Calculated properties

crystal, space group, system, functional, result, observed
ordered Ta0.5Nb0.5P, "P-6m2, No. 187", "Ta-site Mo, sublattice concentration 1/9", PBEsol, lattice constant a 3.283 Å; lattice constant c 6.619 Å; mean distance from the doped site to its 6 nearest neighbours 2.491 Å; change in volume per atom -0.462 %, -
Si3C, "P3m1, No. 156", "C-site B, sublattice concentration 1/9", PBE, lattice constant a 3.418 Å; lattice constant c 5.925 Å; mean distance from the doped site to its 4 nearest neighbours 2.065 Å; change in volume per atom 0.889 %, -
ordered Mg0.5Zn0.5O, "P3m1, No. 156", "O-site F (next to 1 Mg and 3 Zn), dopant: F, 8.33%", PBE, lattice constant a 3.322 Å; lattice constant c 5.271 Å; mean distance from the doped site to its 4 nearest neighbours 2.209 Å; change in volume per atom 2.852 %, -
TiTaTe4, P-3m1, "Zr substituting for Ti, 1 in 4", rev-vdW-DF2, lattice constant a 3.732 Å; lattice constant c 13.42 Å; mean distance from the doped site to its 6 nearest neighbours 2.852 Å; change in volume per atom 1.493 %, -
hafnium germanate, "I41/a, No. 88", "Ge-site Bi, sublattice concentration 1/4", PBE, lattice constant a 5.022 Å; lattice constant c 10.71 Å; mean distance from the doped site to its 4 nearest neighbours 2.121 Å; change in volume per atom 5.737 %, -
Hf3NbN4, "C2/m, No. 12", -, PBEsol, lattice constant a 10.44 Å; lattice constant b 3.150 Å; lattice constant c 5.510 Å; β of the conventional cell 100.4 °, -
NbMo5, "Cmmm, No. 65", -, LDA, lattice constant a 3.131 Å; lattice constant b 13.29 Å; lattice constant c 4.426 Å; density 10.32 g/cm³; mean distance to the nearest neighbour 2.690 Å; shortest distance between two atoms 2.658 Å, -
Bi2InSbTe6, Cm, -, PBE+D3(BJ), lattice constant a 20.11 Å; lattice constant b 4.337 Å; lattice constant c 7.480 Å; density 7.289 g/cm³; mean distance to the nearest neighbour 3.014 Å; β of the conventional cell 97.31 °, -
NaBi, "P4/mmm, No. 123", -, PBE, lattice constant a 3.454 Å; lattice constant c 4.870 Å; density 6.629 g/cm³; mean distance to the nearest neighbour 3.449 Å; shortest distance between two atoms 3.449 Å, "a = 3.467, c = 4.82 Å (tetragonal), density 6.65 g/cm³ (X-ray)"
WMo2S3Se3, "Cm, No. 8", "Se-site As (next to 3 Mo), sublattice concentration 1/9", PBE+D3(BJ), lattice constant a 12.27 Å; lattice constant b 3.229 Å; lattice constant c 9.610 Å; mean distance from the doped site to its 3 nearest neighbours 2.546 Å; change in volume per atom -1.102 %, -
HfNBr, Pmmn, -, PBE+D3(BJ), lattice constant a 3.553 Å; lattice constant b 4.104 Å; lattice constant c 8.624 Å; density 7.194 g/cm³; mean distance to the nearest neighbour 2.326 Å; mean spacing of the layers 8.624 Å, "a = 3.561, b = 4.117, c = 8.644 Å (diffraction, on the paper's own axes)"
Ni2CuAl3, P4mm, -, PBEsol, lattice constant a 3.016 Å; lattice constant c 8.126 Å, -
calcium hydride bromide, "P4/nmm, No. 129", -, PBE+D3(BJ), lattice constant a 3.824 Å; lattice constant c 7.778 Å; density 3.532 g/cm³; mean distance to the nearest neighbour 2.532 Å; mean spacing of the layers 7.778 Å, "a = 3.858, c = 7.911 Å (PbFCl type), density 3.38 g/cm³ (PbClF type, 298 K)"
MgZn4O5, Imm2, "Fe substituting for Zn (site 1 of 2), 25% Fe", PBEsol, lattice constant a 3.185 Å; lattice constant b 16.24 Å; lattice constant c 4.576 Å; mean distance from the doped site to its 4 nearest neighbours 1.979 Å; change in volume per atom 0.311 %, -
Co2NiSi6, "Immm, No. 71", -, PBE, lattice constant a 3.793 Å; lattice constant b 5.382 Å; lattice constant c 11.39 Å, -
HfZrSSe3, "P3m1, No. 156", "Se-site Te (site 1 of 3), sublattice concentration 1/12", PBE+D3(BJ), lattice constant a 3.708 Å; lattice constant c 12.06 Å; mean distance from the doped site to its 3 nearest neighbours 2.863 Å; change in volume per atom 1.368 %, -
MgSnAs2, R3m, -, PBEsol, lattice constant a 4.290 Å; lattice constant c 20.77 Å; density 4.408 g/cm³; mean distance to the nearest neighbour 2.582 Å; shortest distance between two atoms 2.535 Å, -
silicon(IV) oxide, "C2, No. 5", "O-site F (site 5 of 5), sublattice concentration 1/24", PBEsol, lattice constant a 6.867 Å; lattice constant b 7.645 Å; lattice constant c 6.664 Å; mean distance from the doped site to its 2 nearest neighbours 1.856 Å; change in volume per atom -1.662 %, -
SiV2MoO10, "P-4, No. 81", -, PBE+D3(BJ), lattice constant a 6.286 Å; lattice constant c 4.440 Å; density 3.653 g/cm³; mean distance to the nearest neighbour 1.679 Å; mean spacing of the layers 4.440 Å, -
SnBi, "Imm2, No. 44", +2.4% biaxial strain in the (100) plane, PBEsol, lattice constant a 5.843 Å; lattice constant b 6.233 Å; lattice constant c 3.314 Å, -
RhO2, P42/mnm, "N substituting for O, 1 in 16", r²SCAN, lattice constant a 4.493 Å; lattice constant c 3.089 Å; mean distance from the doped site to its 3 nearest neighbours 1.895 Å; change in volume per atom 0.138 %, -
LiC6, "Cmmm, No. 65", "C-site N, sublattice concentration 1/24", PBE, lattice constant a 4.316 Å; lattice constant b 7.476 Å; lattice constant c 3.771 Å; mean distance from the doped site to its 3 nearest neighbours 1.437 Å; change in volume per atom 0.159 %, -
caesium nickel chloride, "P63/mmc, No. 194", "Ni-site Cu, dopant: Cu, 25%", r²SCAN, lattice constant a 7.213 Å; lattice constant c 5.963 Å; mean distance from the doped site to its 6 nearest neighbours 2.460 Å; change in volume per atom 0.674 %, -
covellite copper(II) sulphide, -, "S-site Se (5-fold site), sublattice concentration 1/18", PBEsol, lattice constant a 3.760 Å; lattice constant c 16.23 Å; mean distance from the doped site to its 5 nearest neighbours 2.328 Å; change in volume per atom 1.120 %, -
CoNiSi2, P21, -, PBEsol, lattice constant a 4.413 Å; lattice constant b 4.419 Å; lattice constant c 4.422 Å; density 6.693 g/cm³; mean distance to the nearest neighbour 2.317 Å; β of the conventional cell 90.24 °, -
ilmenite-type magnesium metastannate, -, "Sn-site Si, sublattice concentration 1/8", PBEsol, lattice constant a 5.221 Å; lattice constant c 14.05 Å; mean distance from the doped site to its 6 nearest neighbours 1.845 Å; change in volume per atom -2.562 %, -
ordered In0.4Al0.6P, "Cm, No. 8", -, PBEsol, lattice constant a 6.889 Å; lattice constant b 19.89 Å; lattice constant c 3.979 Å, -
Pt2NiCuAl4, "C2, No. 5", "Pt-site Zn (next to 8 Al, 2 Cu, 1 Ni and 3 Pt), sublattice concentration 1/8", PBE, lattice constant a 6.033 Å; lattice constant b 11.95 Å; lattice constant c 3.057 Å; mean distance from the doped site to its 14 nearest neighbours 2.806 Å; change in volume per atom 0.061 %, -
PtPd2Ni3Si3, Amm2, -, PBEsol, lattice constant a 3.482 Å; lattice constant b 10.49 Å; lattice constant c 6.092 Å, -
Li2GeO3, Cmc21, -, PBEsol, lattice constant a 9.612 Å; lattice constant b 5.464 Å; lattice constant c 4.855 Å; density 3.504 g/cm³; mean distance to the nearest neighbour 1.809 Å; shortest distance between two atoms 1.723 Å, "a = 9.634, b = 5.481, c = 4.843 Å (diffraction, on the paper's own axes), density 3.5 g/cm³ (single crystal, 293 K, ultrasonic velocity)"
GeBi2Te4, -, "Br substituting for Te (next to 6 Bi) in a sheet, under +3% of biaxial strain in its plane, 25% Br", PBE, lattice constant a 4.467 Å; height between the outermost atoms 10.91 Å; mean distance from the doped site to its 6 nearest neighbours 3.356 Å; change in area per atom 0.000 %, -
CdZnSSe, P3m1, -, LDA, lattice constant a 3.986 Å; lattice constant c 19.70 Å, -